DFT results

| Crystal | Space group | Theory | Volume [Å³ per atom] | measured |
|---|---|---|---|---|
| Na4AlNH4 | P3m1 | r2SCAN+rVV10 | 13 | - |
| thorium iron ruthenium boride ThFeRu2B2 | P-6m2 | r2SCAN | 15 | - |
| platinum technetium oxide Pt2TcO6 | P-31m | r2SCAN | 11 | - |
| intermetallic Nb2NiAl3 | P6_3/mmc | r2SCAN | 15 | - |
| Fe2Al5Ge3 | Pmma | r2SCAN | 16 | - |
| gallium antimonide | R-3m | r2SCAN+rVV10 | 29 | - |
| Ge3O5 | Pbca | r2SCAN | 11 | - |
| NaHgAs | P4/nmm | r2SCAN | 24 | - |
| SrNi2C2 | Pbam | r2SCAN | 16 | - |
| Mn3Ru | P4/mmm | r2SCAN | 14 | - |
| NbCO4 | Cmm2 | r2SCAN+rVV10 | 16 | - |
| Cs4Mg3F10 | Cmce | r2SCAN | 18 | volume 17.97 Å³/atom (293 K, diffraction) |
| ordered CrSeI0.5Br0.5 | Imm2 | r2SCAN+rVV10 | 25 | - |
| CuSe | P-3m1 | r2SCAN | 20 | CuSe (P63/mmc): volume 19.31 Å³/atom (diffraction) |
| Co10Be11Al5 | P4/mmm | r2SCAN | 9 | - |
| lanthanum vanadite | Pnma | HSE06 | 12 | volume 12.08 Å³/atom (diffraction) |
| hafnium vanadium oxide HfVO3 | Pnma | r2SCAN+U | 11 | - |
| Y5C3P | Cm | r2SCAN | 22 | - |
| Ba3Ti3H2O6 | Cmcm | r2SCAN | 15 | - |
| Al4Si13O32 | P1 | r2SCAN | 14 | - |
| rhodium oxyhydroxide | R3m | r2SCAN+rVV10 | 9 | - |
| Au2WSiTe5 | P-4m2 | r2SCAN+rVV10 | 25 | - |
| BiFe3O6 | C2/c | r2SCAN+U+rVV10 | 12 | - |
| Zn4SbAsI2 | I-4 | HSE06 | 30 | - |